Calculated properties

According to PBE, P substituting for C (site 1 of 3) in a sheet of PbSi3C3Sn (16.7% P) (remark: doubtful) has an electron work function of 4.10 eV.
According to LDA, a sheet of tetragonal FeTe (3-layer stack) has an electron work function of 4.58 eV. When FeTe (P4/nmm) is measured, the work function is 4.43 eV (film, 10 layers, (001) face, UPS).
According to PBEsol, a (010) slab of Na₆ZnSn₂ (space group C2/m, no. 12) (8.1 Å thick film) has an electron work function of 3.18 eV.
According to rVV10, a sheet of TiVTe4 (space group P2/m) (2 layers) has an electron work function of 5.06 eV.
At the PBE level, a sheet of 1T-TiSe2 (space group P-3m1) (2 layers) shows an electron work function of 5.36 eV.
According to PBEsol, the (010) surface of Ru3Al (space group Immm) (8.6 Å film) has an electron work function of 4.86 eV.
According to PBEsol, a (010) slab of Ta₃CN₂ (space group Amm2, no. 38) (13.7 Å thick film) has an electron work function of 4.45 eV.
At the PBE level, a (110) slab of full-Heusler TiRu₂Al (8.5 Å thick film) shows an electron work function of 4.37 eV.
According to PBEsol, a (100) film of Fe₄Ni (around 12 Å thick, {211} surface in the parent cubic setting, substitutional Ru on the outermost Fe sites) has an electron work function of 4.81 eV.
According to RPBE, a (311) film of Al (about 11 Å thick, with Ti for the outermost Al) has an electron work function of 2.91 eV.
At the vdW-DF-cx level, a (11-20) slab of AgIn (space group P-6m2, no. 187) (6.3 Å thick film) shows an electron work function of 3.85 eV.
According to PBEsol, a (001) slab of β-MnB (8.1 Å thick film) has an electron work function of 4.93 eV.
At the PBE+D3(BJ) level, a sheet of ZrSeTe (space group P3m1) (1 layer) shows an electron work function of 4.92 eV.
At the r2SCAN level, a (001) film of ordered W₀.₅Mo₀.₅ (around 9 Å thick, {110} surface in the parent cubic setting, substitutional Ta on the outermost Mo sites) shows an electron work function of 4.81 eV.
According to PBE, the (11-20) surface of WC-type NbN (space group P-6m2) (7.3 Å film) has an electron work function of 3.62 eV. As measured, NbN (phase not stated) has a work function of 3.92 eV.
At the PBE+D3(BJ) level, a sheet of HfZrSe₂Te₂ (space group Pm, no. 6) (2-layer stack) (remark: doubtful) shows an electron work function of 4.82 eV.
According to r2SCAN, the (100) surface of Au9HgSn2 (space group C2) (8.8 Å film) has an electron work function of 4.56 eV.
According to PBE+D3(BJ), a (110) film of SrHg (~8 Å thick) has an electron work function of 2.80 eV.
At the r2SCAN level, a (010) slab of MgAl₂ (space group Cmmm, no. 65) (18.9 Å thick film) shows an electron work function of 3.84 eV.
According to PBEsol, a (11-20) slab of niccolite (NiAs) (3.6 Å thick film) has an electron work function of 4.70 eV.
According to PBEsol, a (0001) film of TaGe2 (about 9 Å thick) has an electron work function of 4.40 eV.
At the PBE level, a (11-20) slab of TaSi₃C₄ (space group P3m1, no. 156) (4.7 Å thick film) shows an electron work function of 4.40 eV.
According to PBE, a (110) slab of NbO (space group Pm-3m, no. 221) (7.9 Å thick film) has an electron work function of 3.28 eV.
According to r2SCAN, a (10-10) slab of ZrReSi (space group P-62m, no. 189) (18.0 Å thick film) has an electron work function of 4.00 eV.
At the PBE level, a (111) film of LiZn (~11 Å thick) shows an electron work function of 2.81 eV.
At the PBE level, a (010) slab of CoPtNi (space group Imm2, no. 44) (3.6 Å thick film) shows an electron work function of 4.91 eV.
According to PBE, a (100) slab of TiVGeSi₃ (space group C2, no. 5) (6.3 Å thick film) has an electron work function of 4.28 eV.
At the r2SCAN+rVV10 level, a (010) film of NbWMo (about 9 Å thick, orientation given in the ordered crystal's axes, with tantalum in place of the outermost molybdenum) shows an electron work function of 4.89 eV.
According to r2SCAN, a (101) slab of NiIn₂ (space group I4/mcm, no. 140) (8.4 Å thick film) has an electron work function of 4.33 eV.
At the PBE level, a (11-20) film of HfZr (about 10 Å thick, with Li for the outermost Hf) shows an electron work function of 3.14 eV.
At the PBE level, the (100) surface of PtNiSi2 (space group Pmn21) (3.5 Å film) shows an electron work function of 4.54 eV.
At the PBEsol level, Cl substituting for Se (site 3 of 4) in a sheet of Sb₃GaSe₄Te₂ (on 1 of 8 sublattice sites) (remark: doubtful) shows an electron work function of 4.53 eV.